| compound | symmetry | system | method | remark | result | measured |
|---|---|---|---|---|---|---|
| α-AlF3 | R-3c | (01-12) surface | r2SCAN+rVV10 | - | ionization energy 10.05 eV | - |
| tantalum-doped WS2 with a dopant concentration of 10^17.1 cm⁻³, annealed at 425 °C after growth at 600 °C, an anion share of 0.3 and a hydrogen partial pressure of 10^−3.5 bar | - | - | VASP (PBEsol with hybrid band edges) | hydrogen from H2 or its compound with the anion, whichever gives it the lower chemical potential; an upper limit | log10 of the compensating charge per cm³ 12 | - |
| OsNb | Pm-3m | - | DFT-PBE | - | net magnetic moment 0.00 μB/atom | - |
| Al4GaMo | P6_322 | no spin | DFT (r2SCAN) | - | density 4.99 g/cm³; cohesive energy 4.04 eV/atom; states at Fermi level 0.168 per eV per atom | - |
| ZrPbSi2O8 | I-4m2 | - | r2SCAN+rVV10 | - | density 5.96 g/cm³; energy above competing phases 48 meV/atom; cohesive energy 6.17 eV/atom | - |
| KTl3O2F4 | Pmc21 | - | DFT-PBE | - | net magnetic moment 0.00 μB/atom | - |
| Pb in Ag at 500 °C and −1.5 GPa | - | - | DFT-PBEsol | positive pressure is hydrostatic tension | exchange barrier 0.341 eV; attempt frequency 1.63 THz | - |
| PdRb2Br4 | P4/mmm | - | r2SCAN+rVV10 | - | density 3.94 g/cm³; energy above competing phases -3 meV/atom; cohesive energy 3.05 eV/atom | - |
| BeLi2SiO4 | I-4 | neutral vacancy on the Si sublattice, Si-rich | DFT-PBEsol | - | formation energy 13.23 eV | - |
| Si: silicon with 2 Cu and 1 H added, and 1 Si removed, in charge state +1, structure 2148b6 | - | - | DFT (r2SCAN) | - | energy from the start -0.55 eV | - |
| Ir3CaB2 | P6/mmm | - | DFT (r2SCAN) | - | net magnetic moment 0.00 μB/atom | - |
| SnK4O4 | P-1 | - | DFT (r2SCAN) | - | volume 20.0 Å³/atom | volume = 19.83 Å³/atom (diffraction) |
| Au2Ba | P6/mmm | compare: mixture | RPBE | - | band gap in RPBE 0.00 eV | - |
| orthorhombic perovskite NaSbO3 | - | - | DFT (r2SCAN) | - | density 5.67 g/cm³; energy above competing phases 49 meV/atom; cohesive energy 4.17 eV/atom | NaSbO3 (brizziite, R-3): density = 4.95 g/cm³ (calculated from X-ray cell) |
| CuPbBr3 | Cmcm | - | hybrid DFT (HSE06) | - | calculated band gap 2.68 eV | - |
| Cd3Sc2O6 | C2/m | - | DFT (r2SCAN) | - | calculated band gap 2.45 eV | - |
| spinel Al2CdO4 | Fd-3m | - | hybrid DFT (HSE06) | - | calculated least direct gap 4.48 eV | - |
| SrAlGeH | P3m1 | - | DFT (r2SCAN) | - | volume 19.4 Å³/atom | - |
| B19 IrW(101) surface | - | - | DFT (r2SCAN) | - | surface energy 3.47 J/m2 | - |
| IrLaGe3 | I4mm | - | r2SCAN+rVV10 | - | density 9.22 g/cm³; energy above competing phases -67 meV/atom; cohesive energy 5.59 eV/atom; states at Fermi level 0.28 per eV per atom | - |
| Tl3GaS3 | P-1 | no spin | optB86b-vdW | - | volume 26.4 Å³/atom | - |
| RhLaSi3 | I4mm | - | DFT (r2SCAN) | - | volume 18.0 Å³/atom | - |
| Ba in 6 nm of Al6Ga16In14N36 | - | - | HSE06 multiphonon and radiative capture coefficients in Shockley-Read-Hall statistics | - | log10 of the SRH lifetime -8.15 s | - |
| Tl2TeCl6 | Fm-3m | - | r2SCAN+rVV10, averaged at 300 K | - | mean hole mass 2.85 mₑ | - |
| LaB2C2 | P4/mbm | - | DFT (r2SCAN) | - | mean surface energy of the equilibrium shape 1.58 J/m²; share of the equilibrium shape on its main form of face 47 %; flatness of the equilibrium shape 1.1; elongation of the equilibrium shape 1; sphericity of the equilibrium shape 0.95; formation energy of a 5 nm particle -0.380 eV per atom | - |
| MgKBO3 | P2_13 | - | r2SCAN (on a learned potential's structures, which DFT didn't relax again where its forces were small, with any size correction from that potential's own relaxations) | - | migration barrier for Mg by vacancies 3.46 eV | - |
| Os3Pa | Pm-3m | - | DFT-PBE | - | volume 16.9 Å³/atom | - |
| AcRhSi | P213 | (201) surface | DFT (r2SCAN) | - | work function 3.42 eV | - |
| Na2GeS3 | Cmc21 | - | hybrid DFT (HSE06) | - | calculated band gap 3.62 eV | - |
| RuSi (B2) phase at Si richness 1 | - | - | VASP (PBEsol) | - | mean work function 5.07 eV; spread of the work function 14 meV; mean surface stress 4.94 N/m | - |
| Sn2GaIrAc | P4/nmm | - | BEEF-vdW | - | formation energy -0.53 eV/atom | - |
| Cd2PbBr6(01-12) surface | R-3m | - | r2SCAN+rVV10 | - | surface energy 0.25 J/m2 | - |